Calculated properties

Formula & Space group & System & Theory & Remark & Volume per atom [Å^3/atom] & observed \\
\hline
Al$_{4}$CuNi$_{3}$ & R$\bar{3}$m, No. 166 & (0001) biaxial strain, ε = +2% & rVV10 & - & 12.9 & - \\
MoV$_{2}$NbS$_{6}$ & R3, No. 146 & (0001) biaxial strain, ε = +1.5% & BLYP & doubtful: it relaxed to a cell whose proportions differ from the given one's by over 8% & 18.9 & - \\
hafnium zirconate (HfZrO$_{4}$) & P2$_{1}$, No. 4 & - & PET-MAD-S 1.6 (machine-learned potential) & - & 11.7 & - \\
TiZr$_{2}$HfN$_{4}$ & Pmm2, No. 25 & Pmm2 ordering, 46% unlike pairs & PBE & - & 11.4 & - \\
scandium orthoniobate (ScNbO$_{4}$) & Cmc2$_{1}$, No. 36 & - & SevenNet-0 (machine-learned potential) & - & 13.3 & - \\
Al$_{2}$YN$_{3}$ & P3m1, No. 156 & - & r2SCAN & - & 12.8 & - \\
GaIn$_{2}$BAs$_{4}$ & I$\bar{4}$, No. 82 & - & PBEsol & - & 22.4 & - \\
HfTi$_{3}$CN$_{3}$ & R3m, No. 160 & (0001) biaxial strain, ε = +1% & optB88-vdW & - & 10.4 & - \\
delta-WN & P-6m2 & - & PBEsol & - & 10.1 & volume 10.23 Å³/atom (diffraction) \\
PbCdNiFe & P4mm, No. 99 & - & PBEsol & - & 16.3 & - \\
NbHfPb$_{2}$O$_{6}$ & P4mm, No. 99 & at 9 GPa & PBE & - & 13.3 & - \\
Pt3SSe5 & P3m1 & - & PBE+D3(BJ) & - & 19.3 & - \\
WMo5 & C2/m & +3% biaxial strain in the (100) plane & MACE-MPA-0 (machine-learned potential) & - & 16.2 & - \\
YGaAl2N4 & P-42m & +1% uniaxial strain along [001] & PBEsol & - & 12.4 & - \\
Ga$_{3}$AlP$_{4}$ & Cm, No. 8 & - & LDA & - & 19.8 & - \\
TaRbCs$_{2}$O$_{8}$ & I$\bar{4}$2m, No. 121 & (001) biaxial strain, ε = +3% & SevenNet-0 (machine-learned potential) & - & 20.0 & - \\
CdMgS$_{2}$ & P3m1, No. 156 & - & PET-OMat-S (machine-learned potential) & - & 24.6 & - \\
ScInCu$_{2}$O$_{4}$ & P$\bar{3}$m1, No. 164 & - & r²SCAN+D3(BJ) & - & 13.0 & - \\
PbAl$_{2}$BaO$_{6}$ & P4/mmm, No. 123 & - & r²SCAN+rVV10 & - & 11.0 & - \\
In$_{6}$PAs$_{5}$ & Cm, No. 8 & (100) biaxial strain, ε = -4.5% & MACE-MPA-0 (machine-learned potential) & - & 28.1 & - \\
NiPtGeSi & P2$_{1}$, No. 4 & - & PET-OMat-S (machine-learned potential) & - & 14.4 & - \\
NbMoN2 & Imm2 & - & MACE-MPA-0 (machine-learned potential) & - & 10.5 & - \\
W$_{2}$GeSiO$_{8}$ & Pmmm, No. 47 & - & PET-OMAD-S (machine-learned potential) & - & 10.1 & - \\
MgZnO2 & P3m1 & +2% biaxial strain in the (0001) plane & PBE & - & 12.5 & - \\